Simulation summary

* MnRb2ICl3 [I4mm]: r²SCAN+U largest atomic moment 4.44 μB, magnetisation 0.00 T, lead of parallel spins over the best other order -23 meV per magnetic atom
* Mn2MgCl6 [Pnnm]: r²SCAN+U+rVV10 largest atomic moment 4.49 μB, magnetisation 0.00 T, lead of parallel spins over the best other order -16 meV per magnetic atom
* Ti3Nb [Fm-3m]: r²SCAN largest atomic moment 1.13 μB, magnetisation 0.00 T, size of the spin polarisation at Fermi level 0.0 %
* IrRhMn2 [I4/mmm]: PBE largest atomic moment 2.89 μB, magnetisation 0.00 T, size of the spin polarisation at Fermi level 0.0 %, lead of parallel spins over the best other order -314 meV per magnetic atom
* V3Ba2O9 [P21]: r²SCAN largest atomic moment 0.69 μB, magnetisation 0.00 T, lead of parallel spins over the best other order -3 meV per magnetic atom
* Mn2OsBe3 [P63/mmc]: r²SCAN largest atomic moment 3.53 μB, magnetisation 0.00 T, size of the spin polarisation at Fermi level 0.0 %, lead of parallel spins over the best other order -190 meV per magnetic atom
* Ti4Fe3Ir [Im-3m]: r²SCAN largest atomic moment 1.89 μB, magnetisation 0.17 T, size of the spin polarisation at Fermi level 22 %
* Eu2MgSi2 [P4/mbm]: r²SCAN largest atomic moment 6.78 μB, magnetisation 1.36 T, size of the spin polarisation at Fermi level 84 %, lead of parallel spins over the best other order 35 meV per magnetic atom
* CuBi2PbO5 [P-1]: r²SCAN largest atomic moment 0.62 μB, magnetisation 0.00 T, lead of parallel spins over the best other order -9.6 meV per magnetic atom
* Pt2NiCo5 [Amm2]: r²SCAN largest atomic moment 2.11 μB, magnetisation 1.38 T, size of the spin polarisation at Fermi level 58 %, lead of parallel spins over the best other order 102 meV per magnetic atom
* Mn3HgTe4 [I-42m]: r²SCAN+rVV10 largest atomic moment 4.34 μB, magnetisation 0.00 T, lead of parallel spins over the best other order -84 meV per magnetic atom
* MnNaI4 [Cc]: r²SCAN largest atomic moment 4.01 μB, magnetisation 0.20 T, lead of parallel spins over the best other order 5 meV per magnetic atom
* SnVPd2 [I4/mmm]: r²SCAN largest atomic moment 2.32 μB, magnetisation 0.00 T, size of the spin polarisation at Fermi level 0.0 %, lead of parallel spins over the best other order -128.3 meV per magnetic atom
* SnMnPd2 [P4/mmm]: PBE largest atomic moment 3.94 μB, magnetisation 0.00 T, size of the spin polarisation at Fermi level 0.0 %, lead of parallel spins over the best other order -19 meV per magnetic atom; vs experiment: SnMnPd2 (Fm-3m): ordered moment = 4.2 μB (for Mn), saturation moment per atom = 1.05 μB
* Tc2LaNaO6 [R32]: r²SCAN largest atomic moment 1.47 μB, magnetisation 0.00 T, lead of parallel spins over the best other order -324 meV per magnetic atom
* Cr2MnNiO6 [R3]: r²SCAN largest atomic moment 2.67 μB, magnetisation 0.86 T, lead of parallel spins over the best other order -62 meV per magnetic atom
* NaCo3S4 [P-3m1]: r²SCAN largest atomic moment 2.13 μB, magnetisation 0.00 T, lead of parallel spins over the best other order -137.7 meV per magnetic atom
* FeLiP2O7 [C2]: r²SCAN+U largest atomic moment 4.05 μB, magnetisation 0.00 T, lead of parallel spins over the best other order -15 meV per magnetic atom; vs experiment: FeLiP2O7 (P21): ordered moment = 4.6 μB (for Fe, at 1.5 K)
* Hf4FeI4 [Ibam]: r²SCAN+rVV10 largest atomic moment 1.96 μB, magnetisation 0.00 T, size of the spin polarisation at Fermi level 0.0 %, lead of parallel spins over the best other order -37 meV per magnetic atom
* Mn4AgF12 [Im-3m]: PBE largest atomic moment 3.56 μB, magnetisation 0.80 T, size of the spin polarisation at Fermi level 100 %, lead of parallel spins over the best other order 47.4 meV per magnetic atom
* FeF2 [Pbcn]: PBE largest atomic moment 3.38 μB, magnetisation 0.00 T, lead of parallel spins over the best other order -51 meV per magnetic atom; vs experiment: FeF2 (P42/mnm): ordered moment = 4 μB (for Fe, 23 K); FeF2 (amorphous): saturation moment per atom = 1.3 μB (film, approximate; saturated at high field, below 21 K, magnetization)
* Mn2NaO4 [Imma]: r²SCAN largest atomic moment 3.27 μB, magnetisation 0.00 T, lead of parallel spins over the best other order -21 meV per magnetic atom
* GdMgPt [P-62m]: PBE largest atomic moment 7.00 μB, magnetisation 0.00 T, size of the spin polarisation at Fermi level 0.0 %, lead of parallel spins over the best other order -5 meV per magnetic atom; vs experiment: net moment = 2.41 μB/atom
* CoFe3 [P4/mmm]: r²SCAN largest atomic moment 2.87 μB, magnetisation 2.48 T, size of the spin polarisation at Fermi level 18 %, lead of parallel spins over the best other order 220 meV per magnetic atom; vs experiment: CoFe3 (phase not stated): saturation magnetisation = 2.504 T (298 K)